HSEsol predicts that AgInSe2 (R-3m, No. 166) (+1.5% uniaxial strain along [1-100]) has a calculated direct band gap of 0.679 eV, an energy difference ΔE with respect to the unstrained lattice of -1.438 meV/atom and a uniaxial tensile stress (negative in compression) of 0.372 GPa. As measured, unstrained AgInSe2 (I-42d) has a band gap of 1.18 eV.

HSE06 hybrid DFT gives beta-cristobalite SiO2 (I-42d, No. 122) (+0.8% biaxial strain in the (001) plane) a calculated direct band gap of 7.539 eV, an energy difference ΔE with respect to the unstrained lattice of 0.086 meV/atom and a mean in-plane normal stress in the tension-positive convention of 0.479 GPa. Measurements on unstrained SiO2 (P42/mnm) find an optical gap of 8.75 eV (single crystal, 290 K, optical absorption threshold).

HSE06 hybrid DFT gives InGaAlSb3 (Cmc21, No. 36) a calculated direct band gap of 0.914 eV.

GW (G0W0 from HSE06) gives YHBrI (P63mc, No. 186) a calculated direct band gap of 5.296 eV.

HISS predicts that Sn4TiS4Se6 (P3m1) has a calculated direct band gap of 1.535 eV.

r2SCAN meta-GGA predicts that Rb2PdTe2 (Immm, No. 71) has a calculated direct band gap of 1.404 eV.

HSE06 hybrid DFT predicts that In2AlSbAs2 (Cm, No. 8) has a calculated direct band gap of 0.730 eV and a harmonic average of the effective mass of holes over crystal directions of 0.123 m0.

GW (G0W0 from HSE06) predicts that Ga2O3 (R-3, No. 148) (on the lattice of Al2O3) has a calculated direct band gap of 7.178 eV. As measured, unstrained Ga2O3 (β, C2/m) has a smallest direct gap of 4.9 eV (ARPES).

r2SCAN+D3(BJ)+SOC predicts that AgCNS (Pnnm, No. 58) (+0.75% biaxial strain in the (001) plane) has a calculated direct band gap of 2.754 eV.

B3PW91 gives B7NP6 (I-4m2) (-3.6% uniaxial strain along [001], other dimensions held) a calculated direct band gap of 1.638 eV.

GW (G0W0 from r2SCAN) gives GeSi5N8 (F-43m) a calculated direct band gap of 5.159 eV.

DFT (PBEsol) predicts that Sr2SeS2 (C2/m, No. 12) has a calculated direct band gap of 1.294 eV.

AM05 predicts that GaAlPAs (R3m, No. 160) has a calculated direct band gap of 1.207 eV.

HISS predicts that γ-Si3N4 (Fd-3m) (+5.4% shear strain between [001] and [110]) has a calculated direct band gap of 4.816 eV. Experimentally, unstrained Si3N4 (γ, spinel, Fd-3m) has a band gap of 5.05 eV.

HSE06 hybrid DFT predicts that AlBN2 (P-4m2, No. 115) has a calculated direct band gap of 4.448 eV.

evGW0@r2SCAN gives BeZn4Se4Te (Imm2, No. 44) a calculated direct band gap of 2.633 eV.

DFT-LDA predicts that Nb3ReS8 (R3m, No. 160) (remark: doubtful: the gap is so narrow that the bands may be crossed or inverted) has a calculated direct band gap of 0.127 eV.

GLLB-SC gives ScAl3N4 (P3m1, No. 156) (-2% biaxial strain in the (0001) plane) a calculated direct band gap of 5.177 eV.

HSE06 hybrid DFT predicts that AgPbTeF (P4/nmm, No. 129) has a calculated direct band gap of 2.034 eV.

HSE06 hybrid DFT predicts that In2BP3 (I-4m2) (-1.2% biaxial strain in the (001) plane) has a calculated direct band gap of 0.986 eV.

HSE06 hybrid DFT predicts that ScSn3C3N (Pm) (on the lattice of GaSn3C3N) has a calculated direct band gap of 2.625 eV.

DSH gives Cs2Sb2STe3 (P1, No. 1) a calculated direct band gap of 2.650 eV.

r2SCAN meta-GGA predicts that Cu2InAlSe4 (I-42m, No. 121) has a calculated direct band gap of 0.431 eV.

rSCAN gives Cs2LiAlCl6 (Fm-3m) (+2.25% biaxial strain in the (111) plane, other dimensions held) a calculated direct band gap of 4.543 eV.

HSE06 hybrid DFT predicts that RuAsSe (P21/c, No. 14) has a calculated direct band gap of 1.605 eV.

HSE06 hybrid DFT gives wurtzite AlN (P63mc) a calculated direct band gap of 5.646 eV. When it is measured, the band gap is 6.2 eV (wurtzite, 298 K).

GW (G0W0 from r2SCAN) gives Li2ScTlS2Se2 (P1, No. 1) (-0.75% uniaxial strain along [010]) a calculated direct band gap of 3.324 eV.

RS-DDH gives CaBi2O6 (P-31m, No. 162) (on the lattice of SrBi2O6) a calculated direct band gap of 3.185 eV.

DFT (PBEsol) predicts that NaLi3Sr2Se4 (Cm) has a calculated direct band gap of 2.862 eV.

HSE06 hybrid DFT predicts that Bi4S5Te (C2/m, No. 12) has a calculated direct band gap of 1.165 eV and a harmonic average of the effective mass of holes over crystal directions of 0.359 m0.

HISS predicts that Cs4RbCuO2Te (P4/mmm) has a calculated direct band gap of 2.471 eV.

HSE06 hybrid DFT predicts that cubic HfO2 has a calculated direct band gap of 5.394 eV. Experiment gives HfO2 (phase not stated) a smallest direct gap of 5.9 eV.